Simulation summary

With PET-OMat-S (machine-learned potential), we obtain for ordered In$_{0.75}$Al$_{0.25}$As$_{0.75}$Sb$_{0.25}$ (space group #25) a formation enthalpy of -0.2 eV atom⁻¹.
With PBEsol, we obtain for As$_2$Al$_2$N$_3$P (space group #25) a formation enthalpy of -0.1 eV atom⁻¹.
With r2SCAN-L, we obtain for PtAgCuAl$_3$ (space group #25) (remark: doubtful: it includes the strain energy of another functional's geometry) a formation enthalpy of -0.3 eV atom⁻¹.
Calculations on K3Ta2NbO9 (space group P-3m1) with PBEsol yield a formation enthalpy of -2.7 eV atom⁻¹.
Calculations on Zr$_4$PdZn (space group #123) with SOGGA yield a formation enthalpy of -0.3 eV atom⁻¹.
Calculations on ZrNbRu (space group I4mm) with r2SCAN yield a formation enthalpy of -0.4 eV atom⁻¹.
With OFR2, we obtain for ScInAlN3 (space group P3m1) a formation enthalpy of -1.1 eV atom⁻¹.
With PBEsol, we obtain for NbTiC2 (space group Pmmn) a formation enthalpy of -0.8 eV atom⁻¹.
With LDA, we obtain for NiPtSb$_2$ (space group #164) a formation enthalpy of -0.4 eV atom⁻¹.
Calculations on Rb$_2$CdZrO$_4$ (space group #82) with PBEsol yield a formation enthalpy of -2.1 eV atom⁻¹.
With PBEsol, we obtain for L12 TiAl$_3$ (space group #221) a formation enthalpy of -0.4 eV atom⁻¹. Experiment gives TiAl3 (I4/mmm) a formation enthalpy of -147.7 kJ/mol (298 K, direct reaction calorimetry).
Calculations on TiMoCo$_6$ (space group #123) with r2SCAN yield a formation enthalpy of 0.0 eV atom⁻¹.
Calculations on BiAlO3 (space group R-3) with rVV10 yield a formation enthalpy of -2.2 eV atom⁻¹.
With PBEsol, we obtain for ordered Ga$_{1.5}$Al$_{0.5}$NP (space group #8) a formation enthalpy of -0.4 eV atom⁻¹.
Calculations on Ag$_2$CdSiSe$_3$Te (space group #8) with PET-OMAD-S (machine-learned potential) yield a formation enthalpy of -0.3 eV atom⁻¹.
With HSE06, we obtain for BaZnGa$_2$Ge (space group #119) (remark: doubtful: it includes the strain energy of another functional's geometry) a formation enthalpy of -0.4 eV atom⁻¹.
With SevenNet-l3i5 (machine-learned potential), we obtain for ordered CsSnBr$_{2.5}$I$_{0.5}$ (space group #38) a formation enthalpy of -1.3 eV atom⁻¹.
Calculations on Pb$_3$S$_2$Se (space group #71) with PBEsol yield a formation enthalpy of -0.6 eV atom⁻¹.
Calculations on TaWMo2N4 (space group P-3m1) with SevenNet-0 (machine-learned potential) yield a formation enthalpy of -0.5 eV atom⁻¹.
With LDA, we obtain for AgBiOSe (space group #129) a formation enthalpy of -0.6 eV atom⁻¹.
With MACE-MPA-0+D3(BJ) (machine-learned potential), we obtain for Al$_4$CSO$_3$ (space group #36) a formation enthalpy of -2.1 eV atom⁻¹.
Calculations on BaAs (space group #12) with PET-OMAD-S (machine-learned potential) yield a formation enthalpy of -1.0 eV atom⁻¹.
Calculations on Cs$_2$SiClBr$_5$ (space group #107) with PBEsol yield a formation enthalpy of -1.4 eV atom⁻¹.
With HSE06, we obtain for VWO$_5$ (space group #38) a formation enthalpy of -2.2 eV atom⁻¹.
With PBEsol, we obtain for Mg2BN2Cl (space group C2/c) a formation enthalpy of -1.2 eV atom⁻¹.
With r2SCAN, we obtain for K$_2$TeI$_4$ (space group #139) a formation enthalpy of -1.1 eV atom⁻¹.
With PET-OMat-S (machine-learned potential), we obtain for Li$_2$MgIr$_3$Ni$_3$Ga$_3$ (space group #44) a formation enthalpy of -0.4 eV atom⁻¹.
Calculations on In$_3$WTe$_2$ (space group #139) with r2SCAN-L yield a formation enthalpy of 0.4 eV atom⁻¹.
With r2SCAN, we obtain for CaSc$_2$SnO$_6$ (space group #146) a formation enthalpy of -3.1 eV atom⁻¹.
With r2SCAN, we obtain for Li$_6$As$_2$O$_6$SeS (space group #146) a formation enthalpy of -1.3 eV atom⁻¹.
With MACE-MPA-0+D3(BJ) (machine-learned potential), we obtain for Cu$_8$SeO$_3$ (space group #216) a formation enthalpy of -0.1 eV atom⁻¹.
With PBEsol, we obtain for La$_3$Zn$_2$ (space group #139) a formation enthalpy of -0.2 eV atom⁻¹.